Computed values

When Ga3Ir4La2Sb [P-4m2] is calculated with r2SCAN, the volume is 20 Å³/atom. We ran r2SCAN on Ti2Co [Cmcm] and found that its volume is 14 Å³/atom. Experiment gives Ti2Co (Fd-3m) a volume of 12.70 Å³/atom (diffraction). When BaSn2Sb2 [I4/mmm] is calculated with r2SCAN+rVV10, the volume is 33 Å³/atom. When CoMn3Si4 [R3] is calculated with r2SCAN, the volume is 11 Å³/atom.